Simulation summary

Q: What does DFT (PBEsol) give for tetragonal LaYO2Te [I4mm]?
A: The total (electronic + ionic) dielectric constant is 21.9.

Task: estimate the DFT (PBEsol) result for orthorhombic CaAg2 [Imma] (under biaxial strain of -1.5% in the (010) plane).
Answer: cell volume per atom 21.9 Å3/atom
Experiment gives unstrained CaAg2 (Imma) a volume of 23.05 Å³/atom (diffraction).

Task: estimate the r2SCAN meta-GGA result for RhNi2Al3 [P4/mmm].
Answer: mean density of states in a window of roughly ±0.2 eV centred on EF 0.377 states/eV per atom, ħω_p (directional average) 5.798 eV, in-plane Drude plasma frequency 5.799 eV, intraband plasma frequency ωp (E ∥ c) 5.794 eV, directionally averaged resistivity–mean free path product 10.09 10⁻¹⁶ Ω m² and basal-plane ρλ 10.23 10⁻¹⁶ Ω m²

Task: estimate the HISS result for tetragonal SrHfPt2 [P4/mmm] (remark: without LO-TO splitting).
Answer: top zone-centre optical mode 155 cm⁻¹

Task: estimate the HSE06 hybrid DFT result for rhombohedral BaSrICl3 [R3m].
Answer: hole effective mass (harmonic mean over directions) 1.997 m₀, VRH shear modulus G 9.18 GPa, aggregate Young's modulus Y (VRH) 23.92 GPa, highest phonon frequency at q = 0 for the cell used in the calculation 183.4 cm⁻¹, Poisson's ratio (Voigt–Reuss–Hill average) 0.303 and longitudinal wave velocity of the polycrystalline aggregate 3.025 km s⁻¹

Q: What does DFT (PBEsol) give for orthorhombic ordered MoGe0.25Si1.75 [Pmm2]?
A: The K0 is 214 GPa.

Q: What does B3LYP give for tetragonal Ga2AlN3 [I-4m2] (under an applied pressure of 2.5 GPa)?
A: The computed band gap is 4.30 eV.
Experiment gives Ga2AlN3 (alloy, P63mc) a band gap of 4.09 eV (film, photoluminescence peak).

Q: What does TASK give for NaLiAu2Pb2Te4 [P2]?
A: The computed band gap is 1.66 eV.

Q: What does r2SCAN meta-GGA give for Li2CdPbO4 [I-42m] (remark: doubtful: it relaxed to a cell whose proportions differ from the given one's by over 8%)?
A: The hole effective mass (harmonic mean over directions) is 2.615 m₀.

Task: estimate the PET-OMat-S (machine-learned potential) result for tetragonal ScZrGa [I4mm].
Answer: heat of formation -0.38 eV/atom

Task: estimate the BLYP result for hexagonal MoP [P-6m2].
Answer: cell volume per atom 15.3 Å3/atom
As measured, it has a volume of 14.35 Å³/atom (diffraction).

Q: What does r2SCAN meta-GGA give for hexagonal Nb3Co2Al3 [P-62m] (in the Nb3Co2In3 lattice)?
A: The total magnetic moment per atom is 0.30 μB per atom.

Task: estimate the MACE-MPA-0 (machine-learned potential) result for monoclinic LuInNb2O8 [Cm] (remark: without LO-TO splitting).
Answer: top zone-centre optical mode 858 cm⁻¹

Task: estimate the DFT (PBEsol) result for trigonal MnRu3Ga2 [P-3m1].
Answer: total magnetic moment per atom 0.40 μB per atom

Task: estimate the r2SCAN meta-GGA result for tetragonal Zr4RuPd [P4/mmm].
Answer: ρ0λ along c 18.28 10⁻¹⁶ Ω m²

Task: estimate the DFT (PBEsol) result for rhombohedral ordered GaP0.6Sb0.4 [R3m].
Answer: elastic modulus C44 35.09 GPa, Poisson's ratio (Voigt–Reuss–Hill average) 0.259, estimated Vickers hardness (empirical correlation) 5.748 GPa, longitudinal wave velocity of the polycrystalline aggregate 4.902 km s⁻¹, vt (polycrystal) 2.794 km s⁻¹ and Debye characteristic temperature from elastic data 323.6 K